GGA-PBE gives Cu7Zn (P2/m) (+1.6% biaxial strain in the (001) plane) an a-axis length of 4.537 Å, a b-axis lattice constant of 2.644 Å, a cell length c of 8.486 Å, a density of 8.464 g/cm^3, a mean NN distance of 2.570 Å and a smallest first-neighbour distance of copper of 2.558 Å.
PBE+D3(BJ) predicts that NbW2MoSe8 (P3m1) (-3.6% biaxial strain in the (0001) plane) has an a-axis length of 3.195 Å, a cell length c of 25.79 Å, a density of 8.656 g/cm^3, a mean NN distance of 2.529 Å, a smallest first-neighbour distance of molybdenum of 2.513 Å and a distance from Mo to its farthest first-shell neighbor of 2.513 Å.
GGA-PBEsol predicts that Cd2SSe (P-4m2) (+4.5% isotropic strain within the (001) plane) has an a-axis length of 4.404 Å, a cell length c of 5.544 Å, a density of 5.186 g/cm^3, a mean NN distance of 2.583 Å, a smallest first-neighbour distance of sulfur of 2.563 Å and a distance from S to its farthest first-shell neighbor of 2.563 Å.
DFT-LDA gives Sc3InAlN5 (R3m) (+2.4% isotropic strain within the (0001) plane) an a-axis length of 3.195 Å, a cell length c of 37.26 Å, a density of 5.243 g/cm^3, a mean NN distance of 2.206 Å, a smallest first-neighbour distance of nitrogen of 2.151 Å and a distance from N to its farthest first-shell neighbor of 2.289 Å.
PBE+D3(BJ) predicts that W2Mo2S7Te (P3m1) has an a-axis length of 3.190 Å, a cell length c of 24.63 Å, a density of 6.972 g/cm^3, a mean NN distance of 2.432 Å, a smallest first-neighbour distance of tungsten of 2.414 Å and a distance from W to its farthest first-shell neighbor of 2.416 Å.
GGA-PBE predicts that CdMn2ZnSe4 (Pm) (+3% biaxial strain in the (100) plane) has an a-axis length of 7.048 Å, a b-axis lattice constant of 4.303 Å, a cell length c of 7.460 Å, a density of 4.725 g/cm^3, a mean NN distance of 2.531 Å and a smallest first-neighbour distance of selenium of 2.473 Å.
PBE+U predicts that Eu2GeP2 (Ibam) has an a-axis length of 6.422 Å, a b-axis lattice constant of 12.57 Å and a cell length c of 6.374 Å.
When unstrained SrCu2Ga (R-3m) is measured, a = 4.271, c = 15.925 Å (diffraction). r²SCAN predicts that SrCu2Ga (R-3m) (uniaxial [0001] strain of -0.5%) has an a-axis length of 4.248 Å, a cell length c of 15.87 Å, a density of 5.712 g/cm^3, a mean NN distance of 2.606 Å, a smallest first-neighbour distance of copper of 2.477 Å and a distance from Cu to its farthest first-shell neighbor of 2.549 Å.
Measurements on unstrained HfRe2 (P63/mmc) find a = 5.239, c = 8.584 Å. GGA-PBEsol predicts that HfRe2 (P63/mmc) (+0.75% isotropic strain within the (0001) plane) has an a-axis length of 5.263 Å, a cell length c of 8.500 Å, a density of 17.95 g/cm^3, a mean NN distance of 2.723 Å, a smallest first-neighbour distance of rhenium of 2.548 Å and a distance from Re to its farthest first-shell neighbor of 2.715 Å.
GGA-PBEsol gives Li3V3NbO8 (C2/m) (-1.5% isotropic strain within the (001) plane) an a-axis length of 9.779 Å, a b-axis lattice constant of 5.654 Å, a cell length c of 5.989 Å, a density of 4.708 g/cm^3, a mean NN distance of 2.026 Å and a smallest first-neighbour distance of oxygen of 2.004 Å.
PBE+U gives Cu8VO6 (P63cm) an a-axis length of 6.150 Å and a cell length c of 11.72 Å.
PBE+U predicts that Cs4K2Mn2O7 (P21/c) has an a-axis length of 7.238 Å, a b-axis lattice constant of 9.489 Å, a cell length c of 12.24 Å and a conventional unit-cell parameter β of 126.1 deg.
GGA-PBEsol predicts that Al2AsSb (C222) (uniaxial [100] strain of -3%) has an a-axis length of 5.752 Å, a b-axis lattice constant of 17.90 Å, a cell length c of 5.985 Å, a density of 4.052 g/cm^3, a mean NN distance of 2.513 Å and a smallest first-neighbour distance of antimony of 2.634 Å.
GGA-PBEsol gives Co9Cu5 (P3m1) (-0.8% isotropic strain within the (0001) plane) an a-axis length of 2.446 Å, a cell length c of 28.65 Å, a density of 9.486 g/cm^3, a mean NN distance of 2.426 Å, a smallest first-neighbour distance of copper of 2.446 Å and a distance from Cu to its farthest first-shell neighbor of 2.537 Å.
rev-vdW-DF2 predicts that W3MoS2Se6 (P3m1) has an a-axis length of 3.268 Å, a cell length c of 25.80 Å, a density of 8.247 g/cm^3 and a mean NN distance of 2.503 Å.
r²SCAN gives Hf4CN3 (I4/mmm) (at 16 GPa) an a-axis length of 4.462 Å, a cell length c of 8.950 Å, a density of 14.31 g/cm^3, a mean NN distance of 2.219 Å, a smallest first-neighbour distance of hafnium of 2.199 Å and a distance from Hf to its farthest first-shell neighbor of 2.276 Å.
GGA-PBE predicts that In5AlN6 (R3) (-1.2% isotropic strain within the (0001) plane) has an a-axis length of 5.992 Å, a cell length c of 17.11 Å, a density of 6.413 g/cm^3, a mean NN distance of 2.051 Å, a smallest first-neighbour distance of nitrogen of 1.925 Å and a distance from N to its farthest first-shell neighbor of 2.170 Å.
As measured, unstrained AgTlI2 (I4/mcm) has a = 8.35, c = 7.66 Å (300 K, X-ray diffraction). GGA-PBEsol gives AgTlI2 (I4/mcm) (+1% isotropic strain within the (001) plane) an a-axis length of 8.288 Å, a cell length c of 7.503 Å, a density of 7.294 g/cm^3, a mean NN distance of 3.014 Å, a smallest first-neighbour distance of iodine of 2.827 Å and a distance from I to its farthest first-shell neighbor of 2.827 Å.
PBE+U gives Co2InFeO5 (P63/mmc) an a-axis length of 3.378 Å and a cell length c of 22.52 Å.
PBE+U gives YMnTeO6 (C2/c) an a-axis length of 5.337 Å, a b-axis lattice constant of 8.841 Å, a cell length c of 9.792 Å and a conventional unit-cell parameter β of 91.40 deg.
In experiments on Ge (Fd-3m), a = 5.657 Å (diamond, 300 K) and the density is 5.36 g/cm³ (298 K). GGA-PBE predicts that diamond-cubic germanium has an a-axis length of 5.766 Å, a density of 5.032 g/cm^3 and a mean NN distance of 2.497 Å.
GGA-PBEsol gives LiAlTaP3 (Ama2) an a-axis length of 5.019 Å, a b-axis lattice constant of 7.123 Å, a cell length c of 12.96 Å, a density of 4.411 g/cm^3, a mean NN distance of 2.386 Å and a smallest first-neighbour distance of lithium of 2.495 Å.
As measured, MgAg (Pm-3m) has a = 3.31 Å (β', powder, 295 K, slightly Ag-rich, 17.34 wt% Mg, X-ray diffraction) and a density of 6.07 g/cm³ (beta', single crystal, 200 K). GGA-PBEsol predicts that B2 MgAg (Pm-3m) has an a-axis length of 3.282 Å, a density of 6.208 g/cm^3 and a mean NN distance of 2.842 Å.
GGA-PBEsol gives W3MoSi8 (C2/m) (-1.5% isotropic strain within the (001) plane) an a-axis length of 12.20 Å, a b-axis lattice constant of 3.153 Å, a cell length c of 8.486 Å, a density of 9.259 g/cm^3, a mean NN distance of 2.571 Å and a smallest first-neighbour distance of molybdenum of 2.569 Å.